First-principles data

With DFT (r2SCAN), we obtain for Ge5Si2C3 (R3m) an electronic density of states near the Fermi level (within about 0.2 eV) of 0.160 states/eV per atom.

With DFT (r2SCAN), we obtain for the (110) surface of MnPtSb (F-43m) (8.8 Å film) (remark: doubtful: it includes the strain energy of another functional's geometry) a surface energy per unit area of 1.1 J m-2.

With DFT-PBEsol, we obtain for a ScZnAlO4(11-20) slab (#160) (t_film = 8.0 Å) an electron affinity (EA) of 2.8 eV.

With PET-OMat-S+D3(BJ) (machine-learned potential), we obtain for a two-dimensional structure of skippenite (Bi2Se2Te) (2 layers thick) an energy of cleavage of 0.4 J m-2.

Calculations on a GeSiN2O(001) slab (#4) (t_film = 9.6 Å) with DFT-PBEsol yield a surface energy per unit area of 1.6 J m-2.

Experimentally, Ba2ScTaO6 (Fm-3m) has a band gap of 4.66 eV (powder, diffuse reflectance). Calculations on double perovskite Ba2ScTaO6 with DFT-PBE yield a calculated band gap Eg of 3.0 eV.

With hybrid DFT (HSE06), we obtain for an AgCu3O2(0001) slab (#166) (t_film = 6.1 Å) a calculated band gap Eg of 2.2 eV.

Calculations on BiSbSeTe2 (P2/m) with PET-OMat-S+D3(BJ) (machine-learned potential) yield a Hill-averaged shear modulus GH of 17.05 GPa, a polycrystalline Young's modulus (Hill) of 44.06 GPa and a Poisson's ratio (Hill) of 0.292.

With DFT (LDA), we obtain for a CaMnSi(100) slab (#129) (t_film = 3.9 Å) (remark: doubtful: it includes the strain energy of another functional's geometry) a surface energy per unit area of 1.5 J m-2.

In experiments on CuTe (Pmmn), the volume is 22.45 Å³/atom (diffraction). Calculations on vulcanite CuTe (Pmmn) with r²SCAN+D3(BJ) yield an average volume per atom of 22 A^3/atom.

Calculations on a sheet of GeBiSbTe4 (R3m) (2 layers) with r²SCAN+rVV10 yield a mean distance to the closest neighbouring atom of 3.005 Å, a distance between the outermost atomic planes of 24.85 Å and a mean interlayer spacing ⟨d⟩ of 13.95 Å.

With DFT-PBE, we obtain for TaNb2 (#69) (remark: without LO-TO splitting) a highest-frequency Γ mode without LO–TO splitting of 157 1/cm.

Calculations on NiTiCl6 (#146) with MACE-MPA-0+D3(BJ) (machine-learned potential) yield a bulk elastic modulus of 17 GPa.

With PBE+D3(BJ), we obtain for a sheet of TiS2 (P63/mmc) (3 layers) a mean distance to the closest neighbouring atom of 2.432 Å, a distance between the outermost atomic planes of 14.86 Å and a mean interlayer spacing ⟨d⟩ of 5.917 Å.

Experimentally, In (I4/mmm) has a work function of 4.09 eV (polycrystal, photoelectric effect). Calculations on a hcp In(0001) slab (t_film = 7.9 Å) with DFT (r2SCAN) yield a vacuum work function of 4.1 eV.

Calculations on the (100) surface of VCoSi (Pnma) (8.8 Å film) with MS2 yield an electronic density of states near the Fermi level (within about 0.2 eV) of 0.637 states/eV per atom.

With DFT-PBE, we obtain for P substituting for Si (site 1 of 5) in Ge7Si5 (Cm) (6.67% P) a unit cell dimension a of 17.36 Å, a length of lattice vector b of 3.984 Å, a unit-cell edge length c of 8.000 Å, an average distance from the impurity site to the 4 nearest atoms of 2.423 Å and a volume change per atom of 0.172 %.

Calculations on the (110) surface plane of beta-brass (CuZn) (t_film = 10.5 Å) with revPBE+D3(BJ) yield an electronic density of states near the Fermi level (within about 0.2 eV) of 0.361 states/eV per atom.

Calculations on Fe replacing Ge (FeGe) in a sheet of MgGeBr6 (on 1 of 4 sublattice sites) with revPBE yield a total spin moment per cell of 4 Bohr magnetons and a maximum local spin moment of 3.417 Bohr magnetons.

With DFT (LDA), we obtain for N replacing S (NS) in LaSO (#64) (25% N-doped) (remark: doubtful: the moment doesn't fit the electron count, so bands are partly filled on this k-mesh) a total spin moment per cell of 0.851 Bohr magnetons and a maximum local spin moment of 0.292 Bohr magnetons.

With DFT-PBEsol, we obtain for the (010) surface plane of sinoite (Si2N2O) (t_film = 11.1 Å) a calculated minimum vertical band gap of 3.183 eV.

As measured, bulk Ni2Si (Pnma) has a band gap of 0 eV (metallic, no gap). With DFT-PBEsol, we obtain for an orthorhombic Ni2Si(100) slab (t_film = 9.8 Å) a calculated band gap Eg of 0.0 eV.

With GFN1-xTB (tight binding), we obtain for a Si substitutional (SiGe) (site 1 of 2) in R8 Ge (on 1 of 32 sublattice sites) an electronic density of states near the Fermi level (within about 0.4 eV) of 0.145 states/eV per atom.

Calculations on a Li4RhH4(001) slab (#87) (t_film = 8.0 Å) with DFT (r2SCAN) yield a vacuum work function of 3.0 eV.